LDA predicts that the point defect Al(Zn) in K2NaZnF6 in No. 87 (1 in 4) (remark: doubtful: it includes the strain energy of another functional's geometry) has a substitutional energy of -8.19 eV. TASK predicts that scheelite cerium orthoniobate has a total magnetic moment per atom of 0.17 μ_B/atom. LDA gives the neutral point defect Zn(i) in Cr4ZnGaS8 in No. 119 (28-atom cell, from the pure elements) (remark: doubtful: it includes the strain energy of another functional's geometry) an E_form of 1.40 eV. HSE06 gives a (11-20) slab of ordered YAs0.5Sb0.5 (about 8 Å thick (on the ordered crystal's own axes)) (remark: doubtful) a calculated minimum direct band gap of 0.706 eV. PBEsol predicts that MgSc2N(10-10) in No. 194 (11.1 Å film) has a N(E) within ~0.2 eV of E_F of 0.870 states/eV per atom. HSEsol predicts that HfZrMoZn in No. 216 has a N(E) within ~0.4 eV of E_F of 0.637 states/eV per atom. LAK gives ordered In0.75Al0.25As in No. 38 (remark: doubtful: it includes the strain energy of another functional's geometry) a formation energy per atom of -0.45 eV atom⁻¹. PBEsol+DMFT predicts that the point defect Mo(Mn) in beta-Mn3Al9Si (1 in 6) has a largest persistent d-electron local moment in the paramagnet of 1.053 μ_B and a largest equal-time local magnetic moment of any d shell of 2.137 μ_B. HSE06+D3(BJ) gives the neutral point defect H(i) in YInSe3 in No. 156 (35-atom cell) a calculated largest E_g near the Fermi energy of 1.119 eV and a calculated energy of the lowest unoccupied state relative to the highest occupied state of 0.000 eV. PBEsol predicts that Ni7PtSi4 in No. 121 has a polycrystalline P-wave velocity of 5.717 km/s, an isotropic aggregate V_S of 2.537 km/s and a Θ_D (elastic) of 367.1 K. r2SCAN+D3(BJ) predicts that an ultrathin sheet of OsO2Cl2 in No. 139 (2 layers) (remark: doubtful) has a cleavage energy E_cl of 0.29 J m-2. Experiment gives Fe2B (I4/mcm) an ordered moment of 1.9 μB (tetragonal CuAl2-type, for Fe). LDA gives tetragonal iron hemiboride a N(E) within ~0.4 eV of E_F of 0.926 states/eV per atom, a spin polarization ratio near the Fermi energy of -3.61 % and a maximum local spin moment of 1.636 μ_B. r2SCAN predicts that the neutral point defect V(Co) in NbCo2Cu in No. 225 (32-atom cell) has a N(E) within ~0.4 eV of E_F of 0.576 states/eV per atom. PBEsol gives Sc6AlN7 in No. 12 a G_VRH of 162.4 GPa, a Hill Young's modulus E_H of 389.4 GPa, a polycrystalline Poisson's ratio ν (Hill average) of 0.199, a polycrystalline P-wave velocity of 9.978 km/s, an isotropic aggregate V_S of 6.118 km/s and a Θ_D (elastic) of 909.9 K. r2SCAN gives the point defect Fe(Ni) in NiIn2Te4 in No. 82 (1 in 5) (remark: doubtful: the cells may be in different spin or electronic states, so their differences needn't come from the stated change) a substitutional energy of -1.49 eV. optB88-vdW predicts that the point defect Ca(Ba) in BaSn2Ge2 in No. 139 (1 in 5) (remark: doubtful: it includes the strain energy of another functional's geometry) has a substitutional energy of 0.99 eV. HISS predicts that the point defect Si(Ge) in MgLu2Ge2 in No. 127 (1 in 12) has a N(E) within ~0.4 eV of E_F of 0.190 states/eV per atom. optPBE-vdW predicts that WCoPt2 in No. 63 has a formation energy per atom of -0.17 eV atom⁻¹. TM predicts that an ultrathin sheet of TaSn3S2Se6 in No. 10 (1 layer) (remark: doubtful) has an E_vac − E_F of 5.32 eV. r2SCAN gives the neutral point defect V(Ba) (next to 4 Ba and 4 Ca) in ordered Ba0.75Ca0.25 in No. 225 (32-atom cell, Ba-rich) (remark: doubtful: it includes the strain energy of another functional's geometry) an E_form of 0.66 eV. MACE-MPA-0 (machine-learned potential) gives Bi3SbS8 in No. 8 (remark: doubtful: it includes the strain energy of another functional's geometry) a formation energy per atom of -0.23 eV atom⁻¹. r2SCAN+rVV10 predicts that the neutral point defect Al(Sb) (site 2 of 5) in Ga5AlPSb5 in No. 1 (24-atom cell, from the pure elements) (remark: doubtful) has an E_form of 1.51 eV. LDA gives the neutral point defect V(Bi) in Ca2BiO4 in No. 227 (56-atom cell, from the pure elements) (remark: doubtful: it includes the strain energy of another functional's geometry) an E_form of 6.20 eV. PBEsol predicts that the neutral point defect Cu(Co) (next to 4 Co, 4 Cu and 4 Ni) in CoNiCu in No. 99 (54-atom cell) has a N(E) within ~0.4 eV of E_F of 1.159 states/eV per atom, a spin polarization ratio near the Fermi energy of -60.59 %, a total magnetization of the cell of 37.83 μ_B and a maximum local spin moment of 1.685 μ_B.